Computed values

compound	symmetry	case	theory	remark	result	experiment
GeSiO4	Cmmm	-	AM05	-	calculated widest gap near the Fermi level 2.944 eV; calculated gap between filled and empty levels 2.944 eV	-
GeSi2C3	P3m1	neutral C vacancy (next to 3 Ge and 1 Si), 24-atom cell	LDA	doubtful	calculated widest gap near the Fermi level 0.709 eV	-
ZnSiN2	R-3m	neutral Si vacancy, 28-atom cell	PBEsol	-	calculated widest gap near the Fermi level 2.798 eV; calculated gap between filled and empty levels 0.000 eV	-
α-Al₂S₃	-	arsenic dopant on a sulfur site (As_{S}) (site 2 of 3), sublattice concentration 1/18	HSE06@PBE	doubtful	calculated widest gap near the Fermi level 1.485 eV	undoped Al2S3 (α, P61): band gap 4.1 eV (300 K)
AlScN₂	Cm	neutral scandium vacancy (V_{Sc}) (site 3 of 3), 36-site supercell	r2SCAN	doubtful: a missing or small moment may come from starting with too little spin, or none	calculated widest gap near the Fermi level 1.771 eV; calculated gap between filled and empty levels 0.000 eV	-
TiHfSi₂O₈	I-4m2	neutral silicon vacancy (V_{Si}) (site 1 of 2), 36-site supercell	RPBE	doubtful: the moment doesn't fit the electron count, so bands are partly filled on this k-mesh	calculated widest gap near the Fermi level 1.948 eV; calculated gap between filled and empty levels 0.000 eV	-
Hf₂GeSiO₈	I-4	neutral oxygen vacancy (V_{O}) (next to 1 Si), 24-site supercell	HSE06@PBE	-	calculated widest gap near the Fermi level 3.724 eV; calculated gap between filled and empty levels 3.724 eV	-
Al₃GaMg₂O₈	R-3m	neutral aluminum vacancy (V_{Al}), 28-site supercell	PBE	-	calculated widest gap near the Fermi level 3.820 eV; calculated gap between filled and empty levels 0.000 eV	-
Ti₃HfO₈	Pm	nitrogen dopant on an oxygen site (N_{O}) (site 5 of 8), sublattice concentration 1/16	PBE	-	calculated widest gap near the Fermi level 2.046 eV; calculated gap between filled and empty levels 0.597 eV	-
cubic perovskite SrSiO₃	-	neutral oxygen interstitial (Oᵢ), 40-site supercell	PBEsol	-	calculated widest gap near the Fermi level 3.332 eV; calculated gap between filled and empty levels 3.332 eV	-
GaAl₂Sc₃N₆	R3	-	HSE06	-	calculated widest gap near the Fermi level 4.110 eV; calculated gap between filled and empty levels 4.110 eV	-
AlInP₂	P-4m2	-	PBE0@PBE	-	calculated widest gap near the Fermi level 2.928 eV; calculated gap between filled and empty levels 2.928 eV	Al0.5In0.5P (alloy, F-43m): smallest direct gap 2.61 eV (film, 6e+17 carriers per cm³, p-type cladding layer in laser structure, photoreflectance)
Zn₂MgO₃	I-4m2	aluminum dopant on a zinc site (Al_{Zn}), doped at 1 in 18, biaxially strained by -2.4% in the (001) plane	r2SCAN	-	calculated widest gap near the Fermi level 1.892 eV; calculated gap between filled and empty levels 0.000 eV	Zn2MgO3 (alloy, P63mc): band gap 3.99 eV (film, optical transmission)
3C-SiC	F-43m	neutral Si-on-C antisite, 54-atom cell	PBEsol	-	calculated widest gap near the Fermi level 0.506 eV; calculated gap between filled and empty levels 0.506 eV	undoped SiC (cubic, F-43m): band gap 2.39 eV (300 K)
SnSi₅C₆	P3m1	-	PBE	-	calculated widest gap near the Fermi level 0.935 eV; calculated gap between filled and empty levels 0.935 eV	-
hexagonal LiI	-	-	PBEsol	-	calculated widest gap near the Fermi level 4.297 eV; calculated gap between filled and empty levels 4.297 eV	LiI (P63mc): optical gap 6.12 eV (film, exciton spectrum)
Ba3HfTi2O9	Pmm2	-	PBEsol	-	calculated widest gap near the Fermi level 2.135 eV; calculated gap between filled and empty levels 2.135 eV	-
Al₂Sc₃N₅	C2/m	-	SCAN	-	calculated widest gap near the Fermi level 0.868 eV; calculated gap between filled and empty levels 0.868 eV	-
HgCd₅S₆	Cm	-	LDA	-	calculated widest gap near the Fermi level 0.786 eV; calculated gap between filled and empty levels 0.786 eV	-
Mg3HgS3Se	Pm	-	HSE06@PBE	-	calculated widest gap near the Fermi level 2.278 eV; calculated gap between filled and empty levels 2.278 eV	-
ZnMg₃O₄	R-3m	neutral magnesium vacancy (V_{Mg}) (site 2 of 2), 32-site supercell	LDA	-	calculated widest gap near the Fermi level 3.049 eV; calculated gap between filled and empty levels 0.000 eV	-
InGa2AlAs4	P1	-	PBEsol	-	calculated widest gap near the Fermi level 0.740 eV; calculated gap between filled and empty levels 0.740 eV	-
MoW₃S₂Se₆	P3m1	-	GFN1-xTB (tight binding)	-	calculated widest gap near the Fermi level 0.897 eV; calculated gap between filled and empty levels 0.897 eV	-
NaCuO2	C2/m	-	PBE+D3(BJ)	-	calculated widest gap near the Fermi level 0.548 eV; calculated gap between filled and empty levels 0.548 eV	-
CdZn2STe2	Cm	-	HSE06@PBE	-	calculated widest gap near the Fermi level 1.457 eV; calculated gap between filled and empty levels 1.457 eV	-
PdSeS	Pca2₁	-	HSE06	-	calculated widest gap near the Fermi level 0.816 eV; calculated gap between filled and empty levels 0.816 eV	PdSeS (alloy, Pbca): band gap 0.65 eV
NiMg₃F₈	P2/m	oxygen dopant on a fluorine site (O_{F}) (site 2 of 4), 12.5% O doping	revPBE	-	calculated widest gap near the Fermi level 2.361 eV; calculated gap between filled and empty levels 0.163 eV	-
MgCdSSe	P3m1	silver dopant on a cadmium site (Ag_{Cd}), sublattice concentration 1/9	PBE	-	calculated widest gap near the Fermi level 1.501 eV; calculated gap between filled and empty levels 0.000 eV	-
Zr₂HfS₆	P-3m1	neutral hafnium vacancy (V_{Hf}), 36-site supercell	PBEsol	-	calculated widest gap near the Fermi level 0.206 eV; calculated gap between filled and empty levels 0.206 eV	-
AlIn₂As₃	I-4m2	-	r2SCAN	-	calculated widest gap near the Fermi level 0.785 eV; calculated gap between filled and empty levels 0.785 eV	-
BiSbSe₂Te	-	phosphorus dopant on a tellurium site (P_{Te}) in a sheet, sublattice concentration 1/7	PBEsol	-	calculated widest gap near the Fermi level 0.763 eV; calculated gap between filled and empty levels 0.000 eV	-
Zn₄Mg₃O₇	Cm	nitrogen dopant on an oxygen site (N_{O}) (site 1 of 7), 7.14% N doping	HSEsol	doubtful	calculated widest gap near the Fermi level 1.561 eV	-